Experiment gives GeSe (Pnma) a volume of 22.91 Å³/atom (diffraction). Calculations on rhombohedral GeSe with PET-OMAD-S (machine-learned potential) yield a volume of 22.0 Å^3/atom. Measurements on bulk BiTeI (P-3m1) find a band gap of 0.38 eV. With HSE06@PBE, we obtain for a sheet of BiTeI [P3m1] (2 layers) a computed Eg (direct) of 1.898 eV. Calculations on the (11-20) surface plane of IrPd [R-3m, #166] (5.4 Å film) with PBEsol yield a vacuum work function of 5.17 eV. Calculations on the (010) surface plane of ordered WSi1.5Ge0.5 [Amm2, #38] (4.6 Å film) with PBE yield an E_surf of 2.00 J/m^2. Calculations on PdPtSi2 [Pmc2_1, #26] with vdW-DF (remark: doubtful: it includes the strain energy of another functional's geometry) yield an E_f of -0.39 eV/atom. With r2SCAN, we obtain for the (11-20) surface of GaAlN2 [P3m1] (7.9 Å film) an E_vac − E_VBM of 5.86 eV. With r2SCAN, we obtain for the (110) surface of AuLiGa [F-43m] (14.9 Å film) a vacuum work function of 3.54 eV. With PBEsol, we obtain for the (10-11) surface plane of BaCd2Sb2 [P-3m1, #164] (7.3 Å film) a conduction band minimum below the vacuum level of 3.20 eV.